With PET-OMat-S (machine-learned potential), we obtain for BaCa2Bi2 (space group P-3m1, no. 164) a cell volume per atom of 41.6 A^3/atom.
Calculations on Rh3Pb2Se2 (space group R-3m, no. 166) with r2SCAN yield an E_form of -0.39 eV atom⁻¹.
Calculations on SiSn (space group P3m1, no. 156) ((11-20) biaxial strain, ε = -1%) with PBEsol yield a lattice parameter a of 4.183 Å, a unit cell dimension c of 10.39 Å, a density ρ of 4.604 g/cc, an average distance from each atom to its closest neighbor of 2.505 Å, a shortest Si nearest-neighbour distance of 2.340 Å and a maximum first-shell bond length around silicon of 2.577 Å.
As measured, unstrained NaSn2As2 (R-3m) has a band gap of 0 eV (metallic, no gap). Calculations on NaSn2As2 (space group R-3m) (+2.4% uniaxial strain along [1-100], other dimensions held) with PW91 yield a theoretical energy band gap of 0.00 eV.
Calculations on an isolated sheet of ScSbSe2Te with optB86b-vdW (remark: doubtful) yield a valence band maximum below the vacuum level of 6.18 eV.
With PBE, we obtain for Fe6CoPt (space group P4/mmm, no. 123) (remark: doubtful: it includes the strain energy of another functional's geometry) an E_form of -0.03 eV atom⁻¹.
With LDA, we obtain for Al2SeS (space group P63mc, no. 186) an electron band mass of 0.47 m0.
With PET-OMAD-S (machine-learned potential), we obtain for In2SbAs (space group P-4m2) (remark: without LO-TO splitting) a highest-frequency Γ mode without LO–TO splitting of 198 cm⁻¹.
Calculations on ZnPb3 (space group P63/mmc, no. 194) with MACE-MPA-0 (machine-learned potential) yield a cell volume per atom of 28.5 A^3/atom.
Calculations on Mg3CdS4 (space group P-43m, no. 215) (under biaxial strain of -4.5% in the (111) plane, other dimensions fixed) with PBEsol yield a reciprocal of the direction-averaged inverse hole effective mass of 0.596 m0, a strain energy E_s of 43.85 meV/atom and a mean in-plane stress (negative in compression) of -7.199 GPa.
Calculations on La2Pt2GaAs (space group Imm2, no. 44) with optB88-vdW yield an E_form of -1.15 eV atom⁻¹.
With HSE06@PBE, we obtain for HfZr3O8 (space group P-4m2, no. 115) ((001) biaxial strain, ε = +0.75%) a theoretical energy band gap of 6.00 eV.
Calculations on Cu2InGaO4 (space group P-3m1, no. 164) ((10-10) biaxial strain, ε = +2.4%) with PET-OMat-S (machine-learned potential) yield a min. optical phonon freq. at Γ (imag. as negative) of 47.19 cm⁻¹.
Calculations on In5GaNAs5 (space group Cm, no. 8) with r2SCAN (remark: doubtful: it includes the strain energy of another functional's geometry) yield an E_form of -0.25 eV atom⁻¹.
Calculations on LaYB8C4 (space group I4/mmm, no. 139) with PET-OMat-S (machine-learned potential) yield a cell volume per atom of 9.3 A^3/atom.
With LDA, we obtain for CoPdTe4 (space group P2/m) (-2.4% biaxial strain in the (001) plane, other dimensions held) a mean density of states in a window of roughly ±0.2 eV centred on E_F of 0.395 states/eV per atom and a mean in-plane stress (negative in compression) of -4.376 GPa.
When NaCl (Fm-3m) is measured, the volume is 21.99 Å³/atom (293 K, diffraction). Calculations on halite (table salt) with PET-MAD-S 1.6 (machine-learned potential) yield a cell volume per atom of 22.0 A^3/atom.
Calculations on InSc3O6 (space group Cm, no. 8) with PBEsol yield a reciprocal of the direction-averaged inverse hole effective mass of 3.284 m0.
Calculations on CdCu2 (space group I4/mmm, no. 139) with PET-OMat-S (machine-learned potential) yield a cell volume per atom of 14.8 A^3/atom.
With PET-OMAD-S+D3(BJ) (machine-learned potential), we obtain for CdHg3Br8 (space group P-42m) (-1% biaxial strain in the (001) plane) a strain energy E_s of 0.230 meV/atom and a mean in-plane stress (negative in compression) of -0.123 GPa.
Calculations on Cd2SeTe (space group C222, no. 21) (P-4m2-type ordering) with bond-order (force field) yield a cell volume per atom of 30.6 A^3/atom.
With GW (G0W0 from PBE), we obtain for SiGe (space group Pmma, no. 51) a theoretical direct band gap of 1.051 eV.
In experiments on unstrained LiNbO3 (R3c), the smallest direct gap is 4.12 eV (optical absorption). With HSE06@PBE, we obtain for paraelectric LN ((11-20) biaxial strain, ε = -2%) a theoretical direct band gap of 4.513 eV.
Calculations on yttrium orthoferrite (space group R3c, no. 161) with revPBE (remark: doubtful: it includes the strain energy of another functional's geometry) yield an E_form of -2.38 eV atom⁻¹.
With PBE, we obtain for MgCo6Ge3Si3 (space group P-6m2, no. 187) ((0001) biaxial strain, ε = +2.4%) a mean density of states in a window of roughly ±0.4 eV centred on E_F of 0.543 states/eV per atom, a strain energy E_s of 14.96 meV/atom and a mean in-plane stress (negative in compression) of 7.800 GPa.
Calculations on SnZnO2 (space group P4mm) with revPBE+D3(BJ) yield a theoretical energy band gap of 1.59 eV.
With r2SCAN, we obtain for Sc2InGaO6 (space group R3, no. 146) (uniaxial [1-100] strain of +1.5%) an electron band mass of 0.44 m0.
Calculations on Mg3Zn5O8 (space group Pm, no. 6) with WC (remark: doubtful: it includes the strain energy of another functional's geometry) yield an E_form of -1.90 eV atom⁻¹.
With revPBE, we obtain for an isolated sheet of Hf2Ti2S4TeSe3 (uniaxial ε = +0.75% along the shortest lattice translation) (remark: doubtful: the gap is so narrow that the bands may be crossed or inverted) a theoretical energy band gap of 0.10 eV.
Calculations on Ti2ZrMoSi4 (space group Pm, no. 6) with PBEsol yield a theoretical energy band gap of 0.00 eV.
With PBEsol, we obtain for Al4P2AsSb (space group Cm, no. 8) (remark: without LO-TO splitting) a highest-frequency Γ mode without LO–TO splitting of 415 cm⁻¹.
Calculations on Fe4Mn (space group I4/mmm, no. 139) with PET-OMat-S (machine-learned potential) yield a cell volume per atom of 11.3 A^3/atom.